Within PBEsol, the (111) facet of Co3Mo (#221) (thickness t = 6.1 Å) is found to have a net magnetic moment of 0.37 μB per atom. Within SevenNet-0 (machine-learned potential), CdAgLi2 (#216) is found to have a formation energy of -0.25 eV per atom. VTa3 (#225) was studied in PBE (remark: doubtful: it includes the strain energy of another functional's geometry), where its energy of mixing from V and Ta in the Im-3m structure equals 44.77 meV/atom. A two-dimensional crystal of ordered InTe0.5Se0.5 (#156) (1L nanosheet) was studied in r2SCAN+D3(BJ), where its formation energy equals -0.48 eV per atom. Within PBE+D3(BJ), MoW3Se4Te4 (#6) is found to have a mean distance from Te to its 3 nearest neighbours of 2.712 Å. Within GFN1-xTB (tight binding), Si4Ge2CSn (#8) is found to have a volume of 20.4 Å³ per atom. A neutral Al-on-Zr antisite in C14 ZrAl2 (P63/mmc) (36-atom cell) was studied in WC, where its density of states within about 0.4 eV of the Fermi level equals 0.405 states/eV per atom. Substitutional aluminum in hexagonal-diamond Ge (site fraction 1/36) was studied in AM05, where its calculated gap between filled and empty levels equals 0.000 eV. The (100) facet of TiYSi (#129) (thickness t = 6.1 Å) was studied in r2SCAN (remark: doubtful), where its net magnetic moment equals 0.41 μB per atom. The (110) facet of RhVHf2 (#123) (thickness t = 4.5 Å) was studied in r2SCAN, where its work function equals 3.89 eV. Within PBE, the (010) facet of Ni2PdCo (#12) (thickness t = 6.5 Å) is found to have a surface energy of 1.95 J/m². In the lab, InI (Cmcm) shows a = 4.75, b = 12.76, c = 4.91 Å (diffraction, on the paper's own axes) and a density of 5.39 g/cm³ (orthorhombic, calculated from crystal structure). Within r2SCAN, InI (Cmcm) is found to have a lattice constant a of 4.880 Å, a lattice constant b of 12.89 Å, a lattice constant c of 4.817 Å, a density of 5.300 g/cm³, a mean distance to the nearest neighbour of 3.223 Å and a shortest distance between two atoms of 3.223 Å. PdPt3 (Pm-3m) was studied in LAK (remark: doubtful), where its density of states within about 0.4 eV of the Fermi level equals 1.522 states/eV per atom and its energy of mixing from Pd and Pt in the Fm-3m structure equals -30.95 meV/atom. A two-dimensional crystal of Bi2Sb2S3Te3 was studied in r2SCAN, where its electron affinity equals 4.72 eV. Within PBEsol, Ca2Si2As3Br3 (#8) is found to have a formation energy of -0.69 eV per atom. Within PBEsol, a silicon dopant on a gallium site in GaAlIn2AsSb3 (#38) (site fraction 1/4) is found to have a substitution energy of 1.13 eV.